First-principles data

[r2SCAN+D4] GdPt2 (Fd-3m): lattice parameter a = 7.654 Å; vs expt.: a = 7.577 Å (C15 Cu2Mg type)
[AM05] D022 tantalum trialuminide: lattice parameter a = 3.828 Å, cell parameter along the c axis = 8.492 Å; vs expt.: a = 3.84, c = 8.56 Å (DO22)
[HSEsol] red lead (Pb3O4): lattice parameter a = 8.809 Å, cell parameter along the c axis = 6.551 Å; vs expt.: a = 8.806, c = 6.564 Å (tetragonal)
[BEEF-vdW] ammonium chloride phase III: lattice parameter a = 3.950 Å
[revTPSS] demicheleite-(Cl) (bismuth sulfochloride): lattice parameter a = 7.699 Å, unit cell dimension b = 3.970 Å, cell parameter along the c axis = 10.547 Å; vs expt.: a = 7.75, b = 3.994, c = 9.976 Å (powder X-ray diffraction, on the paper's own axes)
[r2SCAN+rVV10] W5Si3-type pentavanadium trisilicide: lattice parameter a = 9.335 Å, cell parameter along the c axis = 4.687 Å; vs expt.: a = 9.428, c = 4.756 Å (tetragonal, W5Si3 type, high-temperature phase)
[BLYP] Zr5Ge3 (P63/mcm): lattice parameter a = 8.199 Å, cell parameter along the c axis = 5.716 Å; vs expt.: a = 7.99 Å (Mn5Si3 type, at 31.2% Ge)
[HSEsol] Pb4V2O4(Se2O5)(SeO3)4 (Fdd2): lattice parameter a = 12.184 Å, unit cell dimension b = 24.935 Å, cell parameter along the c axis = 12.991 Å; vs expt.: a = 12.215, b = 25.029, c = 13.015 Å (296 K, diffraction, on the paper's own axes)
[HSE06+D3] SrHfO3 (Pnma): lattice parameter a = 5.755 Å, unit cell dimension b = 8.101 Å, cell parameter along the c axis = 5.719 Å; vs expt.: a = 4.069 Å (perovskite, pseudocubic cell, on the paper's own axes)
[r2SCAN] CeRu2Si2 (I4/mmm): lattice parameter a = 4.201 Å, cell parameter along the c axis = 9.720 Å; vs expt.: a = 4.192, c = 9.78 Å (ThCr2Si2 type)
[r2SCANh] rhombohedral titanium trifluoride (R-3c): lattice parameter a = 5.350 Å, cell parameter along the c axis = 13.794 Å; vs expt.: a = 5.44, c = 13.61 Å (VF3 type)
[r2SCAN+D4] rhenium monosilicide (ReSi) (P213): lattice parameter a = 4.757 Å; vs expt.: a = 4.775 Å (FeSi type)